Calculated properties

| Formula | Space group | Method | Remark | Highest phonon wavenumber at q = 0 (without LO–TO splitting) [cm^-1] | lab value |
|---|---|---|---|---|---|
| CaNaBO3 | P2_13 | r²SCAN | without LO-TO splitting | 1262 | - |
| LiBr3·H2O | Cm | r2SCAN+rVV10 | without LO-TO splitting | 3728 | - |
| CsClF4 | I4/mcm | HSE06 | without LO-TO splitting | 536 | - |
| Na3HoCl6 | R3 | r²SCAN | without LO-TO splitting | 269 | - |
| Sc2PbSe4 | Pnma | r2SCAN+rVV10 | without LO-TO splitting | 292 | - |
| PtHgSeS | P2_1 | r2SCAN+rVV10 | without LO-TO splitting | 366 | - |
| ThOBr2 | P6_3/mmc | r²SCAN | without LO-TO splitting | 372 | - |
| Na3NbO4 (trisodium niobate) | P1 | r²SCAN | without LO-TO splitting | 771 | - |
| LiAsF6 | Fm-3m | r²SCAN | without LO-TO splitting | 691 | LiAsF6 (R-3): highest zone-centre phonon = 712 cm⁻¹ (powder, infrared absorption) |
| LuNa3F6 | R3 | r²SCAN | without LO-TO splitting | 476 | - |
| AlCN2F | Pmmm | HSE06 | without LO-TO splitting | 2216 | - |
| Zn2SrAs2 | P-3m1 | r2SCAN+rVV10 | without LO-TO splitting | 198 | - |
| Be2K3F7 | C222_1 | r2SCAN+rVV10 | without LO-TO splitting | 898 | - |
| K2TaNbO6 | Pm | r²SCAN | without LO-TO splitting | 882 | - |
| β-Cu4BaS3 | - | r²SCAN | without LO-TO splitting | 309 | - |
| CaF2 (calcium difluoride) | Fm-3m | r²SCAN | without LO-TO splitting | 328 | highest zone-centre phonon = 323 cm⁻¹ (fluorite, single crystal, 300 K, Raman spectroscopy) |
| PdBrF | P2/c | r2SCAN+rVV10 | without LO-TO splitting | 540 | - |
| WTlRbO4 | C2/c | r²SCAN | without LO-TO splitting | 934 | - |
| BaAg2MgV2O8 | P-3 | r²SCAN | without LO-TO splitting | 877 | - |
| matlockite-type yttrium oxide chloride | - | HSE06 | without LO-TO splitting | 525 | - |
| Cs8Hf4SbF21 | P3m1 | r²SCAN | without LO-TO splitting | 576 | - |
| scheelite holmium vanadate | - | r²SCAN | without LO-TO splitting | 849 | HoVO4 (I41/amd): highest zone-centre phonon = 891 cm⁻¹ (Raman) |
| ZnLaPO | P4/nmm | r²SCAN | without LO-TO splitting | 456 | - |
| Cs2O (dicesium oxide) | P-3m1 | r2SCAN+rVV10 | without LO-TO splitting | 296 | - |
| Ba2SmTaO6 (barium samarium tantalate) | C2/m | r²SCAN | without LO-TO splitting | 806 | - |
| Au3Rb3Sb2 | R-3m | r2SCAN+rVV10 | without LO-TO splitting | 188 | - |
| K2NiF4-type rubidium tetrafluorozincate | I4/mmm | r²SCAN | without LO-TO splitting | 372 | - |
| NbBO4 | I4_1/amd | r²SCAN | without LO-TO splitting | 986 | - |
| Sb2O2(CO3) | C2221 | r2SCAN+rVV10 | without LO-TO splitting | 1431 | - |
| YLiO2 | R-3m | r²SCAN | without LO-TO splitting | 498 | - |
| KAsP2S6 | P2_1 | r2SCAN+rVV10 | without LO-TO splitting | 678 | - |
| BiHg2Cl5 | Pmc21 | r²SCAN | without LO-TO splitting | 287 | - |